Formula & Symmetry & Case & Theory & Remark & Result & experimental value \\
\hline
orthorhombic Ba$_2$BiInS$_5$ & Pnma, No. 62 & - & r²SCAN+rVV10 & - & volume 28.1 Å³/atom & Ba2BiInS5 (Cmc21): volume = 27.36 Å³/atom (293 K, diffraction) \\
hexagonal Dy$_3$(SeO$_3$)$_4$F & P6$_3$mc, No. 186 & - & r2SCAN & - & density 5.36 g/cm³; energy above competing phases -6 meV/atom & - \\
filled skutterudite ThFe$_4$P$_{12}$ & - & pH: 7 & a Pourbaix diagram (r²SCAN, with tabulated energies of ions and oxides) & - & driving force to decompose in water at pH 7 and 0 V 1.77 eV per atom; share of its atoms other than O and H that dissolve or leave as gas at pH 7 and 0 V 94 %; volume of the solids with oxygen that it turns into at pH 7 and 0 V, over its own 0.2 & - \\
tetragonal RuGaAl & P4/nmm, No. 129 & - & r2SCAN & - & density 7.91 g/cm³; energy above competing phases 48 meV/atom; cohesive energy 4.80 eV/atom; states at Fermi level 0.07 per eV per atom & - \\
rhombohedral HoCuO$_2$ & R$\bar{3}$m, No. 166 & - & r2SCAN & 4f moments left out & magnetic moment 0.00 μB/atom & - \\
Al5Rh3O12 & R3 & - & r2SCAN & - & volume 9.3 Å³/atom & - \\
cubic LaCu$_3$O$_4$ & Pm$\bar{3}$n, No. 223 & - & PBEsol & - & formation energy -1.45 eV/atom & - \\
orthorhombic MnCo$_5$Al$_6$ & Cmmm, No. 65 & - & r2SCAN & - & volume 11.7 Å³/atom & - \\
tetragonal Bi$_2$OTeS & P4/nmm, No. 129 & - & r²SCAN+D4 & - & density 8.01 g/cm³; energy above competing phases 86 meV/atom & - \\
monoclinic RbZr$_4$Cl$_5$ & P2/c, No. 13 & - & r²SCAN+rVV10 & - & formation energy -1.71 eV/atom & - \\
hexagonal Pr$_3$Sm$_2$Ge$_3$ & P6$_3$/mcm, No. 193 & (10$\bar{1}$2)-oriented surface & PBEsol & - & surface energy 1.01 J/m2 & - \\
triclinic TlSrPb$_2$SnV$_3$O$_{12}$ & P$\bar{1}$, No. 2 & (001)-oriented surface, slab: large & the study of adsorption in HSE06+D4 (starting from r²SCAN's structures) & - & adsorption energy of OH by HSE06+D4 1.30 eV & - \\